Na2SO4·8H2O (space group #2)
functional: r²SCAN+rVV10
electron band mass: 0.52 m₀

Ta3Nb4Au2 (space group #12)
functional: r2SCAN
interband part of Im ε(ω) at a photon energy of 3 eV: 15
interband part of Im ε(ω) at a photon energy of 5 eV: 11

Y4IrSe3 (space group #65)
functional: r2SCAN
Y 4d orbital occupancy per atom: 2.0
occupied Y 4d band center relative to the Fermi level: -3.15 eV
Ir 5d orbital occupancy per atom: 8.1
occupied Ir 5d band center relative to the Fermi level: -2.62 eV
Se 4p orbital occupancy per atom: 4.7
occupied Se 4p band center relative to the Fermi level: -4.48 eV

C6H19N4O7P (space group #4)
functional: r²SCAN+rVV10
cell volume per atom: 8 Å³/atom
experimental value: volume = 8.35 Å³/atom (130 K, diffraction)